Calculated properties

With r2SCAN+U, we obtain for alluaudite-type AgMn$_3$(H$_2$AsO$_4$)(AsO$_4$)$_2$ a volume of 11.9 Å³ per atom. Experimentally, AgMn3(H2AsO4)(AsO4)2 (C2/c) has a volume of 11.84 Å³/atom (diffraction).
With r2SCAN, we obtain for Ca3PtGa3Si2 (P-62m) a theoretical band gap with spin-orbit coupling of 0.00 eV.
Calculations on the francium palladium bromide Fr$_2$PdBr$_6$ (Fm$\bar{3}$m, #225) with r2SCAN+rVV10 yield a formation energy of -1.16 eV per atom.
With r2SCAN+rVV10, we obtain for C$_{10}$H$_{10}$CdCl$_4$N$_2$ (C2/c, #15) an energy above hull of 182 meV/atom, a cohesive energy of 4.64 eV/atom and a density of 2.21 g/cm³.
Calculations on the scandium hafnium nitride ScHf$_2$N$_3$ (P$\bar{3}$m1, #164) with r2SCAN yield a formation energy of -2.04 eV per atom.
Calculations on the strontium calcium rhodium oxide SrCa$_2$RhO$_6$ (P2$_1$/c, #14) with HSE06 yield a theoretical least direct gap of 1.55 eV.
With r2SCAN+rVV10 shifted to the HSE06 gap, we obtain for Rb2GdYS4 (P-3m1) a refractive index at long wavelengths of 2.16, an electronic permittivity of 4.65, a refractive index at 589 nm of 2.26, a birefringence at long wavelengths of 0.085, a birefringence at 589 nm of 0.108 and a Abbe number of 15.
With r2SCAN+rVV10, we obtain for C$_{16}$H$_{22}$Cl$_2$N$_2$O$_6$PdS$_2$ (P$\bar{1}$, #2) an electrons per atom (filled shells, N 2p) of 3.3, a band centre from the valence band top (filled shells, N 2p) of -5.14 eV, an electrons per atom (filled shells, H 1s) of 0.6, a band centre from the valence band top (filled shells, H 1s) of -5.56 eV, an electrons per atom (filled shells, Pd 4d) of 8.7 and a band centre from the valence band top (filled shells, Pd 4d) of -1.62 eV.
With r2SCAN, we obtain for intermetallic Sr$_2$MgPt$_2$Al (Ibam, #72) a field gradient Vzz (Sr) of 1.84 ×10²¹ V/m², a field gradient's asymmetry (Sr) of 0.07, a quadrupole coupling size (Sr) of 13.6 MHz, a highest NQR line (Sr) of 2.26 MHz, a field gradient Vzz (Mg) of -0.40 ×10²¹ V/m² and a field gradient's asymmetry (Mg) of 0.84.
Calculations on the rhodium titanium silicide Rh$_2$TiSi (I4/mmm, #139) with r2SCAN yield a theoretical band gap of 0.00 eV.
With r2SCAN, we obtain for intermetallic YRh$_2$In (Fm$\bar{3}$m, #225) an elastic constant (C11) of 209 GPa, an elastic constant (C12) of 108 GPa and an elastic constant (C44) of 65.9 GPa.
Calculations on CaCuScTe$_2$S (Cmcm, #63) with r2SCAN yield a bulk modulus of 55 GPa.
With r2SCAN, we obtain for strontium carbonate (SrCO$_3$) (P2$_1$/m, #11) an elastic constant (C46) of 6.4 GPa.
With r2SCAN+rVV10, we obtain for Na3SmSc2Te6 (C2/m) an electron mass (along b) of 0.51 m_e, an electron mass (at 3° from a) of 0.52 m_e and an electron mass (at 3° from the normal to the ab plane) of 0.89 m_e.
Calculations on the barium antimonide Ba$_2$Sb$_3$ (Immm, #71) with r2SCAN+rVV10 yield a colour CIELAB (L*) of 75, a colour CIELAB (a*) of 2, a colour CIELAB (b*) of 0.00 and a colour CIELAB (C*) of 2.
With r2SCAN+rVV10 shifted to the HSE06 gap, we obtain for cesium tetrabromocuprate (Cs$_2$CuBr$_4$) (P4/mmm, #123) a refractive index at 589 nm (across c) of 2.05 and a refractive index at 589 nm (along c) of 1.62.
Calculations on Sr2MgSbO6 (R-3) with r2SCAN yield a site moments (O) of 0.16 μB.
With r2SCAN, we obtain for intermetallic La$_3$Co$_4$Ni$_2$ (C2/m, #12) an electrons per atom (filled shells, La 5d) of 2.3, a band centre from the Fermi level (filled shells, La 5d) of -2.28 eV, an electrons per atom (filled shells, La 4f) of 0.2, a band centre from the Fermi level (filled shells, La 4f) of -1.68 eV, an electrons per atom (filled shells, Co 3d) of 7.8 and a band centre from the Fermi level (filled shells, Co 3d) of -2.29 eV.
Calculations on Rb3U2NpSe6 (C2/m) with r2SCAN+rVV10 yield a hole mass (along a) of 2.1 m_e and a hole mass (along b) of 4.3 m_e.
With r2SCAN, we obtain for intermetallic HoAuIn (P$\bar{6}$2m, #189) a formation energy of -0.87 eV per atom.
With r2SCAN + spin-orbit coupling, we obtain for C11H11NO4 (P21) a valence spin splitting of 0.00 meV and a conduction spin splitting of 0.00 meV.
Calculations on LiSb$_3$O$_4$Br$_2$ (Amm2, #38) with r2SCAN yield a quadrupole coupling size (O) of 4.19 MHz and a highest NQR line (O) of 1.24 MHz.
With r2SCAN, we obtain for Gd$_2$GeO$_5$ (C2/c, #15) a mean Bader charge (Gd) of 2.20 e, a mean Bader charge (Ge) of 2.44 e and a mean Bader charge (O) of -1.37 e.
With r2SCAN, we obtain for intermetallic ScNbCu (P4/nmm, #129) a reflectance (450 nm) of 52 %, a reflectance (550 nm) of 53 %, a reflectance (633 nm) of 55 % and a reflectance (650 nm) of 55 %.
With r2SCAN + spin-orbit coupling, we obtain for C8H18Cl4N2O4Pt (P21/c) a valence spin splitting of 0.00 meV, a valence spin splitting coefficient α of 0.00 eV Å, a conduction spin splitting of 0.00 meV and a conduction spin splitting coefficient α of 0.00 eV Å.
Calculations on ZnPtTeO$_6$ (P$\bar{3}$1c, #163) with r2SCAN yield a bulk modulus of 150 GPa.
With r2SCAN+rVV10, we obtain for the calcium silver chloride CaAg$_3$Cl$_6$ (P$\bar{1}$, #2) a volume of 24.5 Å³ per atom.
Calculations on BaSrInWO6 (C2/c) with r2SCAN+U yield a formation energy of -2.63 eV per atom.
Calculations on PtAuF6 (P-1) with r2SCAN yield an electrons per atom (filled shells, Pt 5d) of 7.4, a band centre from the valence band top (filled shells, Pt 5d) of -3.56 eV, an electrons per atom (filled shells, Au 5d) of 9.2, a band centre from the valence band top (filled shells, Au 5d) of -2.10 eV, an electrons per atom (filled shells, F 2p) of 5.5 and a band centre from the valence band top (filled shells, F 2p) of -4.05 eV.
With r2SCAN, we obtain for intermetallic V$_5$Mo$_6$Mn (Immm, #71) a mean Bader charge (V) of 0.66 e, a mean Bader charge (Mo) of -0.50 e and a mean Bader charge (Mn) of -0.26 e.
With r2SCAN+rVV10, we obtain for Bi$_4$As$_3$Te (Pm, #6) a mean Bader charge (Bi) of 0.59 e, a mean Bader charge (As) of -0.62 e and a mean Bader charge (Te) of -0.50 e.
With r2SCAN, we obtain for Ba2ReO5(OH) (Cm) an energy above hull of 0.0 meV/atom, a cohesive energy of 5.47 eV/atom, a density of 6.35 g/cm³ and a formation energy with spin-orbit coupling of -2.366 eV/atom.